Computed values

G0W0 with spin-orbit coupling predicts that B2AsP [P-4m2, no. 115] has a computed band gap Eg of 1.97 eV.
HSE gives LaYAl2O6 [Pmn21] an enthalpy of formation of -3.43 eV per atom.
r2SCAN+rVV10 gives ordered Hg0.5Cd0.5SnP2 [I-4, no. 82] a rigidity modulus of 32 GPa and a modulus of elasticity of 82 GPa.
GGA-PBEsol gives ScTiCuAl4Si [Pmm2, no. 25] a bulk modulus B0 of 111 GPa.
r²SCAN gives the TlBaLaSi3O9(11-1) surface [Cc, no. 9] a surface energy of 0.78 J/m^2.
r²SCAN predicts that Sr3Ta2O8 [I41/a, no. 88] has a total magnetic moment per atom of 0.00 Bohr magnetons per atom.
r²SCAN gives Ag3Zn5Al3 [P3m1, no. 156] a calculated density of 7.12 g/cm3, an energy relative to the most stable decomposition products of 20 meV atom⁻¹, an energy of cohesion of 2.45 eV per atom and a D(EF) of 0.24 per eV per atom.
r²SCAN predicts that CrTaO4 [P2/c] has a computed band gap Eg of 2.25 eV. Measurements on CrTaO4 (alloy, P42/mnm) find a band gap of 2.82 eV (UV-vis diffuse reflectance).
r2SCAN+rVV10 gives PbGe4Te5 [R3m] a total magnetic moment per atom of 0.00 Bohr magnetons per atom.
DD-r2SCANH with spin-orbit coupling gives wurtzite aluminum antimonide [P63mc, no. 186] a computed band gap Eg of 1.61 eV. Measurements on AlSb (F-43m) find a band gap of 1.63 eV (300 K).
r2SCAN+U+rVV10 predicts that FeSb2O(CO2)F11 [P1, no. 1] has a bulk modulus B0 of 16 GPa.
AMSET without the carriers' screening of phonons (r2SCAN's bands fitted to HSE06's, with spin-orbit coupling) predicts that SnGeSe2 [Cm] (temperature: 900, bands: hse06, carriers: holes, doping: 19) has a fraction of hole scattering due to polar phonons in the pure crystal at 900 K of 58 %, a Fröhlich scattering rate for holes in the pristine material at 900 K of 96.7 per ps, a p-type conductivity at p = 10¹⁹ cm⁻³ and 900 K (AMSET) of 79 S/cm and a Seebeck coefficient calculated with AMSET at 900 K and a hole concentration of 10¹⁹ cm⁻³ of 284 μV/K.